Simulation summary

formula  space group  case  method  volume [A^3/atom]  experiment
AlIn2PSb2  P3m1  -  MACE-MPA-0 (machine-learned potential)  30.4  -
wurtzite indium(III) antimonide  -  -  PW91  36.5  InSb (F-43m): volume = 34.12 Å³/atom (diffraction)
zirconium oxide (ZrO2)  Pca2_1  +2% biaxial strain parallel to (100)  GGA-PBE  11.9  unstrained ZrO2 (Pca21): volume = 11.28 Å³/atom (diffraction)
Ge5SiSn2  I-42m  +2% biaxial strain parallel to (001)  PET-OMAD-S (machine-learned potential)  25.6  -
cubic Li3Bi  Fm-3m  -  GGA-PBE  19.1  -
GeSi7W4  Pm  -0.8% biaxial strain parallel to (001)  GGA-PBE  13.7  -
AlN2Sc  R-3m  -  r²SCAN+D3(BJ)  9.7  -
Ge6PbSn  P3m1  -  AM05  26.7  -